Computed values

DFT-PBEsol predicts that the (010) face of N₃ScY₂ [No. 71] (thickness t = 9.5 Å) (remark: doubtful: the gap is so narrow that the bands may be crossed or inverted) has a calculated E_gap of 0.10 eV. BEEF-vdW gives Al₅Ni₂RuTi₂ [No. 123] a calculated E_gap of 0.00 eV. BEEF-vdW gives Co₅TaTi₄ [No. 123] a calculated E_gap of 0.00 eV. DFT-HSE06 gives Br₆CsSbSn [No. 149] a calculated E_gap of 3.20 eV. r²SCAN+rVV10 gives the (110) face of GaMg₄Zn [No. 123] (thickness t = 9.2 Å) a calculated E_gap of 0.00 eV. HISS predicts that the (100) face of orthorhombic gadolinium chromite (thickness t = 11.0 Å) (remark: not the ground state) has a calculated E_gap of 4.25 eV. Experiment gives bulk GdCrO3 (Pnma) a band gap of 3.21 eV (powder, UV-Vis diffuse reflectance). rMS-RPBEl gives a freestanding sheet of Ga₄In₂Se₃Te₃ [No. 8] (1L) a calculated E_gap of 1.61 eV. DFT-HSE06 gives the (001) face of Ni₁₃V₂ [No. 2] (thickness t = 12.3 Å) a calculated E_gap of 0.00 eV.